{"formula": "NaScW2O8", "sg": "I-4", "xc": "PET-MAD-S 1.6 (machine-learned potential)", "elastic constant C44 [GPa]": 27.25, "Poisson's ratio (Hill average)": 0.364, "longitudinal speed of sound in a polycrystal [km/s]": 4.539, "transverse speed of sound in a polycrystal [km/s]": 2.100, "elastic Debye temperature [K]": 310.4}
{"formula": "orthorhombic Ta₂AuMg", "sg": "Pmmm, orthorhombic", "case": "in the unit cell of Ta₂AuAg", "xc": "PBE", "mean distance to the nearest neighbour [Å]": 2.875, "mean distance from the Mg site to its 12 nearest neighbours [Å]": 2.918}
{"formula": "RuPt", "sg": "R-3m", "xc": "PET-MAD-S 1.6 (machine-learned potential)", "remark": "without LO-TO splitting", "highest zone-center phonon frequency [cm⁻¹]": 225}
{"formula": "monoclinic RuNiGeSi", "sg": "Pm, monoclinic", "xc": "LDA", "mean distance from the Ru site to its 10 nearest neighbours [Å]": 2.601}
{"formula": "W7Re", "sg": "P-4m2", "xc": "PBEsol", "formation energy [eV per atom]": 0.10}
{"formula": "orthorhombic phosphorus", "sg": "Cmce, orthorhombic", "case": "under biaxial strain of -0.5% in the (010) plane", "xc": "LDA", "volume [Å³ per atom]": 16.8, "observed": "unstrained P (Cmce): volume 19.03 Å³/atom (293 K, diffraction)"}
{"formula": "trigonal PbHgSe₂", "sg": "P3m1, trigonal", "xc": "TASK", "hole mass (harmonic mean over directions) [m_e]": 0.675}
{"formula": "Ca3SiSe", "sg": "P3m1", "xc": "r2SCAN", "computed band gap [eV]": 1.09}